PBE0 predicts that In substituting for Zn in BaZnSbF (space group P4/nmm) (1 in 8) has a highest spin magnetic moment among all atomic sites of 0.070 μ_B. RPBE predicts that W-site Sb (Sb_W) in a sheet of tungsten ditelluride (site fraction 1/12) has a highest spin magnetic moment among all atomic sites of 0.110 μ_B. DFT-PBE predicts that monoclinic BaCuB₂O₅ (space group #5) has a highest spin magnetic moment among all atomic sites of 0.590 μ_B. DFT (LDA) gives a neutral Al-site vacancy (V_Al) (site 3 of 5) in monoclinic Al₅PAs₄ (space group #8) (cell size N_atoms = 30) a highest spin magnetic moment among all atomic sites of 0.091 μ_B. WC gives a (0001) slab of hexagonal Fe₃Sn (space group #194) (6.4 Å thick) a highest spin magnetic moment among all atomic sites of 2.419 μ_B. DFT-PBEsol gives Mg-site Cu (Cu_Mg) (next to 1 S and 3 Se) in orthorhombic Mg₃SSe₂ (space group #44) (site fraction 1/15) a highest spin magnetic moment among all atomic sites of 0.325 μ_B. DFT-HSE06 predicts that tetragonal copper thiochromite (space group #141) has a highest spin magnetic moment among all atomic sites of 2.744 μ_B. Measurements on NaCrSe2 (R-3m) find an ordered moment of 2.3 μB (for Cr, neutron diffraction). DFT-r2SCAN gives rhombohedral NaCrSe₂ (space group #166) a highest spin magnetic moment among all atomic sites of 3.181 μ_B. DFT-PBE gives neutral Li on the Mn site (Li_Mn) in monoclinic lithium manganese(III) oxide (space group #13) (cell size N_atoms = 32) a highest spin magnetic moment among all atomic sites of 3.436 μ_B. vdW-DF-cx predicts that a (110) slab of tetragonal CoCuAl₂ (space group #123) (6.1 Å thick) (remark: doubtful) has a highest spin magnetic moment among all atomic sites of 0.178 μ_B. DFT-PBE gives hexagonal Zn₂Mn₃O₈ (space group #186) a highest spin magnetic moment among all atomic sites of 2.924 μ_B. DFT-HSE06 gives a neutral Zr vacancy in cubic BaZrO3 (space group Pm-3m) (40-atom cell) a highest spin magnetic moment among all atomic sites of 0.442 μ_B. DFT-PBEsol predicts that Al-site Cd (Cd_Al) (site 2 of 2) in trigonal Al₅GaN₆ (space group #157) (doped with 20% cadmium) has a highest spin magnetic moment among all atomic sites of 0.161 μ_B. When Li2MgMn3O8 (cation-ordered cubic spinel, P4332) is measured, the ordered moment is 3 μB (powder, for Mn, 1.8 K, SQUID magnetisation isotherm up to 7 T). vdW-DF gives Li2MgMn3O8 (space group R-3m) a highest spin magnetic moment among all atomic sites of 2.789 μ_B. PBE+U predicts that orthorhombic MgCoO₂ (space group #31) (remark: not the ground state) has a highest spin magnetic moment among all atomic sites of 2.721 μ_B. DFT-PBEsol gives a neutral Al-site vacancy (V_Al) (site 3 of 4) in triclinic InAl₄Sb₅ (space group #1) (cell size N_atoms = 30) a highest spin magnetic moment among all atomic sites of 0.083 μ_B. DFT-PBE gives O-site N (N_O) (site 2 of 2) in orthorhombic GeSiO₄ (space group #20) (doped with 12.5% nitrogen) (remark: doubtful) a highest spin magnetic moment among all atomic sites of 0.559 μ_B. DFT-PBE gives a neutral Se-site vacancy (V_Se) in a sheet of HfSSe (cell size N_atoms = 36) a highest spin magnetic moment among all atomic sites of 0.000 μ_B. DFT-PBE gives O-site N (N_O) (next to 3 Ca and 3 Sr) in trigonal Sr₂CaO₃ (space group #164) (-2.4% (0001) biaxial strain ({111} of the parent cubic lattice), 16.7% N-doped) (remark: doubtful) a highest spin magnetic moment among all atomic sites of 0.630 μ_B. When CaMnO3 (Pnma) is measured, the ordered moment is 2.6 μB (for Mn). DFT-PBE predicts that CaMnO3 (space group Pnma) (remark: not the ground state) has a highest spin magnetic moment among all atomic sites of 2.694 μ_B. DFT-PBEsol gives a neutral Ge vacancy (site 1 of 2) in GeSi2N4 (space group Pm) (28-atom cell) a highest spin magnetic moment among all atomic sites of 0.314 μ_B. vdW-DF-cx gives monoclinic MnIrBr₆ (space group #15) a highest spin magnetic moment among all atomic sites of 3.802 μ_B. AM05 predicts that a (100) slab of tetragonal chromium niobate (space group #119) (7.7 Å thick) has a highest spin magnetic moment among all atomic sites of 2.753 μ_B. r2SCAN+rVV10 gives an isolated sheet of brucite-type H₂FeO₂ (3L) a highest spin magnetic moment among all atomic sites of 3.674 μ_B. DFT-PBE gives cubic VNiSi (space group #216) a highest spin magnetic moment among all atomic sites of 0.699 μ_B. When NiTiO3 (R-3) is measured, the ordered moment is 2.25 μB (for Ni). DFT-r2SCAN predicts that ilmenite NiTiO3 (space group R-3) has a highest spin magnetic moment among all atomic sites of 1.627 μ_B. Measurements on CuMnO2 (P-1) find an ordered moment of 3.05 μB (triclinic, magnetically ordered, powder, for Mn, earlier neutron diffraction). DFT-r2SCAN predicts that triclinic CuMnO₂ (space group #2) has a highest spin magnetic moment among all atomic sites of 3.669 μ_B. DFT-PBEsol predicts that a sheet of CrGaS2Br2 (space group Pmm2) (2 layers) has a highest spin magnetic moment among all atomic sites of 2.699 μ_B. DFT-PBE predicts that orthorhombic EuAg₃Au₂ (space group #65) has a highest spin magnetic moment among all atomic sites of 6.777 μ_B. DFT (LDA) predicts that a neutral Ca-site vacancy (V_Ca) in cubic calcium disilicide (space group #212) (cell size N_atoms = 24) has a highest spin magnetic moment among all atomic sites of 0.000 μ_B. DFT-PBEsol gives a neutral O interstitial in Na2CuF4 (space group P21/c) (28-atom cell) a highest spin magnetic moment among all atomic sites of 0.823 μ_B. DFT-r2SCAN predicts that hexagonal gadolinium oxide (space group #164) has a highest spin magnetic moment among all atomic sites of 6.750 μ_B.